DFT results

HSEsol gives Zr7TaC4 (P3m1) a volume of 16 Å³ per atom.
PET-OMat-S (machine-learned potential) predicts that Ga2Al2PSbAs2 (Pm) has a volume of 24 Å³ per atom.
PET-OMat-S (machine-learned potential) gives Ru2IrCo2 (Cm) a volume of 13 Å³ per atom.
HSE gives CeY2In3 (P4/mmm) (remark: doubtful) a volume of 27 Å³ per atom.
rMS-RPBEl gives Mg3Y2Au2 (Cmmm) a volume of 25 Å³ per atom.
EAM (force field) gives CoNi4 (I4/m) a volume of 11 Å³ per atom.
GGA-PBEsol predicts that YInSe3 (R3c) has a volume of 27 Å³ per atom.
GGA-PBEsol predicts that Zr2Rh2Ag (P4/mbm) has a volume of 18 Å³ per atom.
HSE predicts that RbCdInI6 (P312) has a volume of 47 Å³ per atom.
BLYP gives β-PtAl a volume of 16 Å³ per atom.
GGA-PBEsol predicts that Li2TlAsSeS3 (Cm) has a volume of 22 Å³ per atom.
GGA-PBEsol predicts that Ba2Sn3O8 (C2/m) has a volume of 16 Å³ per atom.
r2SCAN+rVV10 predicts that Mg3Zr4 (P63/m) has a volume of 23 Å³ per atom.
r2SCAN+SOC predicts that Ta9Nb2 (C2/m) has a volume of 18 Å³ per atom.
GGA-PBEsol gives Sc2In3 (P4/m) a volume of 22 Å³ per atom.
r²SCAN gives MgCdHf2Ti2O10 (Cm) a volume of 13 Å³ per atom.
PET-OMat-S (machine-learned potential) predicts that CeRuSiH (P4/nmm) has a volume of 16 Å³ per atom.
GGA-PBEsol predicts that HfZrO (Cmmm) has a volume of 15 Å³ per atom.
HSE gives Cd4ZnSeTe4 (Cm) a volume of 33 Å³ per atom.
GGA-PBEsol gives MgHgSe2 (Cm) a volume of 28 Å³ per atom.
GGA-PBEsol predicts that Cs2PbSn2Te4 (C2/m) has a volume of 39 Å³ per atom.
Experiment gives TaSe2 (P63/mmc) a volume of 21.58 Å³/atom (diffraction). r2SCAN+rVV10 predicts that 4H(a)-tantalum diselenide has a volume of 22 Å³ per atom.
MACE-MPA-0 (machine-learned potential) predicts that PbRuTeO6 (P312) has a volume of 15 Å³ per atom.
r2SCAN+rVV10 gives CaGe2P2 (R-3m) a volume of 20 Å³ per atom.
GGA-PBEsol gives SrCoNiP2 (I-4m2) a volume of 16 Å³ per atom.
r²SCAN gives Zr3CoNi2Al3 (P-62m) a volume of 16 Å³ per atom.
HISS predicts that Nb3B2 (P4/mbm) has a volume of 12 Å³ per atom.
PET-OMat-S (machine-learned potential) predicts that HfFeAuSi2 (I-4m2) has a volume of 15 Å³ per atom.
In the lab, MgF2 (P42/mnm) shows a volume of 10.88 Å³/atom (diffraction). r2SCAN+D4 gives sellaite (magnesium fluoride) a volume of 11 Å³ per atom.
r²SCAN gives ScNbSi (I4/mmm) a volume of 18 Å³ per atom.
r²SCAN predicts that CaPdPtGe2 (P4/nmm) has a volume of 19 Å³ per atom.
SevenNet-0 (machine-learned potential) predicts that Ba2CaTcO6 (I4/m) has a volume of 15 Å³ per atom.